{"compound": "Lu2C3N6", "space_group": "R-3c, No. 167", "system": "+1.6% axial strain in the [1-100] direction", "method": "PET-OMAD-S (machine-learned potential)", "volume [Å³ per atom]": 14.9, "lab value": "unstrained Lu2C3N6 (R-3c): volume = 15.13 Å³/atom (293 K, diffraction)"}
{"compound": "Hg4SSeTe2", "space_group": "I-42m, No. 121", "method": "optB88-vdW", "volume [Å³ per atom]": 32.4}
{"compound": "MgSbS", "space_group": "Pmn2_1, No. 31", "method": "DFT-r2SCAN", "volume [Å³ per atom]": 23.2}
{"compound": "TaIr2B4 (tantalum iridium boride)", "space_group": "Immm, No. 71", "method": "DFT-HSE06", "volume [Å³ per atom]": 9.6}
{"compound": "NaGaGe (sodium gallium germanide)", "space_group": "P6_3/mmc, No. 194", "method": "DFT-PBEsol", "volume [Å³ per atom]": 23.2}
{"compound": "intermetallic YScPd2Ga2", "space_group": "P-3m1, No. 164", "method": "PET-OMAD-S (machine-learned potential)", "volume [Å³ per atom]": 18.1}
{"compound": "SrThBr6 (strontium thorium bromide)", "space_group": "R-3, No. 148", "method": "DFT-PBEsol", "volume [Å³ per atom]": 36.6}
{"compound": "intermetallic ErPdBi", "space_group": "F-43m, No. 216", "method": "DFT-PBEsol", "volume [Å³ per atom]": 24.4}
{"compound": "intermetallic MoPd4", "space_group": "R-3m, No. 166", "method": "EAM (force field)", "volume [Å³ per atom]": 15.3}
{"compound": "InGaAlAs3 (indium gallium aluminum arsenide)", "space_group": "P3m1, No. 156", "system": "-1.5% axial strain in the [0001] direction", "method": "DFT-r2SCAN", "volume [Å³ per atom]": 24.4}
{"compound": "Sc2ZrPdCu2Al3", "space_group": "Amm2, No. 38", "method": "vdW-DF3-opt2", "volume [Å³ per atom]": 16.8}
{"compound": "Cs2NaLiSe2", "space_group": "P-4m2", "method": "DFT-r2SCAN", "volume [Å³ per atom]": 31.7}
{"compound": "LiAgSe", "space_group": "F-43m", "method": "PET-OMAD-S (machine-learned potential)", "volume [Å³ per atom]": 19.3}
{"compound": "chalcopyrite CuGaS2", "space_group": "I-42d", "method": "PET-MAD-S 1.6 (machine-learned potential)", "volume [Å³ per atom]": 18.6, "lab value": "volume = 18.72 Å³/atom (diffraction)"}
{"compound": "ScGaAu2O6", "space_group": "P2/m", "method": "DFT-PBEsol", "volume [Å³ per atom]": 12.1}
{"compound": "intermetallic ScAgZnAl", "space_group": "F-43m, No. 216", "system": "(001)-plane biaxial strain: +1%", "method": "DFT-r2SCAN", "volume [Å³ per atom]": 17.0}
{"compound": "ordered Sn0.875Si0.125", "space_group": "R3m, No. 160", "method": "DFT-r2SCAN", "volume [Å³ per atom]": 33.3}
{"compound": "LuHAt2", "space_group": "P63/mmc", "method": "r²SCAN+D3(BJ)", "volume [Å³ per atom]": 27.3}
{"compound": "intermetallic TiTaCu2", "space_group": "P2/m, No. 10", "method": "HISS", "volume [Å³ per atom]": 15.0}
{"compound": "SnSi2 (tin silicide)", "space_group": "C2/m, No. 12", "method": "DFT-r2SCAN", "volume [Å³ per atom]": 24.4}
{"compound": "BaCaH2N2", "space_group": "I41md", "method": "DFT-PBEsol", "volume [Å³ per atom]": 14.3}
{"compound": "intermetallic BaPtInSn2", "space_group": "Imm2, No. 44", "method": "DFT-r2SCAN", "volume [Å³ per atom]": 27.1}
{"compound": "KReCl6 (potassium rhenium chloride)", "space_group": "R-3, No. 148", "method": "r²SCAN+D3(BJ)-ATM", "volume [Å³ per atom]": 25.3}
{"compound": "MgCa3O4 (magnesium calcium oxide)", "space_group": "Cmmm, No. 65", "method": "PET-OMat-S (machine-learned potential)", "volume [Å³ per atom]": 13.1}